First-principles data

Cd2Pd [I4/mcm] was studied in SevenNet-0 (machine-learned potential) (remark: without LO-TO splitting), where its highest Γ-point phonon frequency equals 185 cm^-1. CoNiAl [I4mm] was studied in SevenNet-l3i5 (machine-learned potential) (remark: doubtful: it relaxed to a cell whose proportions differ from the given one's by over 8%; without LO-TO splitting), where its highest Γ-point phonon frequency equals 355 cm^-1. Within PET-OMat-S (machine-learned potential), RuCoB [Fmmm] (remark: without LO-TO splitting) is found to have a highest Γ-point phonon frequency of 519 cm^-1. Within rSCAN, α-CaF2 (ε_[110] = +1.5%, uniaxial) (remark: without LO-TO splitting) is found to have a highest Γ-point phonon frequency of 332 cm^-1. When unstrained CaF2 (fluorite, Fm-3m) is measured, the highest zone-centre phonon is 323 cm⁻¹ (single crystal, 300 K, Raman spectroscopy). As2GeSn [I-42d] was studied in PET-MAD-S 1.6 (machine-learned potential) (remark: doubtful: it relaxed to a cell whose proportions differ from the given one's by over 8%; without LO-TO splitting), where its highest Γ-point phonon frequency equals 252 cm^-1. Within PET-OMat-S (machine-learned potential), CdZnTe2 [R3m] (remark: without LO-TO splitting) is found to have a highest Γ-point phonon frequency of 164 cm^-1. HgSTeZn [Pmm2] ([100], [001] shear strain component = +4.5%) was studied in r2SCAN (remark: without LO-TO splitting), where its highest Γ-point phonon frequency equals 241 cm^-1. BFeHf [P-62m] was studied in MACE-MPA-0 (machine-learned potential) (remark: without LO-TO splitting), where its highest Γ-point phonon frequency equals 464 cm^-1. Within optB88-vdW, CdI2-type HfS2 ([1-100], [11-20] shear strain component = +3.38%) (remark: without LO-TO splitting) is found to have a highest Γ-point phonon frequency of 327 cm^-1. In experiments on unstrained HfS2 (1T, P-3m1), the highest zone-centre phonon is 340.2 cm⁻¹ (300 K, Raman scattering). Within PET-MAD-S 1.6 (machine-learned potential), Al2Ni [P-3m1] (ε_[0001] = -2.4%, uniaxial) (remark: without LO-TO splitting) is found to have a highest Γ-point phonon frequency of 393 cm^-1. Pb2SSe [P3m1] was studied in PET-OMat-S (machine-learned potential) (remark: without LO-TO splitting), where its highest Γ-point phonon frequency equals 151 cm^-1. Within PBE, wurtzite GaN [P6_3mc] (remark: without LO-TO splitting) is found to have a highest Γ-point phonon frequency of 654 cm^-1. Measurements on it find a highest zone-centre phonon of 692 cm⁻¹ (300 K, inelastic x-ray scattering). Al2LuO6Ti [P4/mmm] was studied in SevenNet-0 (machine-learned potential) (remark: without LO-TO splitting), where its highest Γ-point phonon frequency equals 914 cm^-1. Within PET-MAD-S 1.6+D3(BJ) (machine-learned potential), GaIn4PSb4 [Cm] (remark: without LO-TO splitting) is found to have a highest Γ-point phonon frequency of 300 cm^-1. Within LDA, rutile SnO2 [P42/mnm] (remark: without LO-TO splitting) is found to have a highest Γ-point phonon frequency of 744 cm^-1. As measured, it has a highest zone-centre phonon of 776 cm⁻¹ (rutile, single crystal, B2g, Raman). Within rigid-ion Morse (force field), tetragonal O2Zr (remark: doubtful; without LO-TO splitting) is found to have a highest Γ-point phonon frequency of 914 cm^-1. Experimentally, it has a highest zone-centre phonon of 648 cm⁻¹ (tetragonal, powder, Raman spectroscopy). Within PET-OMat-S (machine-learned potential), anti-NiAs-type NNb (under biaxial strain of +3% in the (0001) plane, other dimensions fixed) (remark: without LO-TO splitting) is found to have a highest Γ-point phonon frequency of 606 cm^-1. Within PBEsol, Al2AsP [R3m] (ε_[1-100] = -1%, uniaxial) (remark: without LO-TO splitting) is found to have a highest Γ-point phonon frequency of 418 cm^-1. Within MACE-MPA-0 (machine-learned potential), SeTeZn2 [Amm2] (remark: without LO-TO splitting) is found to have a highest Γ-point phonon frequency of 184 cm^-1. Within GFN1-xTB (tight binding), ZrTi2VC4 [Pmmm] (remark: without LO-TO splitting) is found to have a highest Γ-point phonon frequency of 776 cm^-1. Within PET-OMat-S (machine-learned potential), C3Ga5N [P6_3mc] (remark: without LO-TO splitting) is found to have a highest Γ-point phonon frequency of 662 cm^-1. BrGe4IP2 [Cm] was studied in PET-MAD-S 1.6 (machine-learned potential) (remark: without LO-TO splitting), where its highest Γ-point phonon frequency equals 282 cm^-1. Within PET-MAD-S 1.6 (machine-learned potential), NWZr [Cm] (remark: without LO-TO splitting) is found to have a highest Γ-point phonon frequency of 622 cm^-1. Within PET-OMat-S (machine-learned potential), PtNiCu2Al4 [Pmm2] (remark: without LO-TO splitting) is found to have a highest Γ-point phonon frequency of 328 cm^-1. t-HfO2 was studied in PBE (remark: without LO-TO splitting), where its highest Γ-point phonon frequency equals 659 cm^-1. Measurements on HfO2 (P21/c) find a highest zone-centre phonon of 773 cm⁻¹ (Raman scattering). Within r2SCAN, L12 AuPd3 (remark: without LO-TO splitting) is found to have a highest Γ-point phonon frequency of 199 cm^-1. GeSi [Ama2] (+2% [010] uniaxial strain, lateral dimensions fixed) was studied in GFN1-xTB (tight binding) (remark: without LO-TO splitting), where its highest Γ-point phonon frequency equals 410 cm^-1. In experiments on Si0.5Ge0.5 (diamond-type random alloy, Fd-3m), the highest zone-centre phonon is 490 cm⁻¹ (film, 300 K, Raman scattering). C5N8Si [R-3m] was studied in MACE-MPA-0+D3(BJ) (machine-learned potential) (remark: without LO-TO splitting), where its highest Γ-point phonon frequency equals 1289 cm^-1. O3PbSn [P4mm] (fixed PbTiO3 cell) was studied in PBEsol (remark: without LO-TO splitting), where its highest Γ-point phonon frequency equals 814 cm^-1. Within SevenNet-l3i5 (machine-learned potential), an isolated sheet of Cl3Cr (-1.5% in-plane biaxial strain) (remark: without LO-TO splitting) is found to have a highest Γ-point phonon frequency of 383 cm^-1. Ag2Hg [P6/mmm] (fixed Ag2Bi cell) was studied in PBE (remark: without LO-TO splitting), where its highest Γ-point phonon frequency equals 107 cm^-1. BrClHg2Sb2Zn2 [P3m1] was studied in PET-OMAD-S (machine-learned potential) (remark: without LO-TO splitting), where its highest Γ-point phonon frequency equals 217 cm^-1.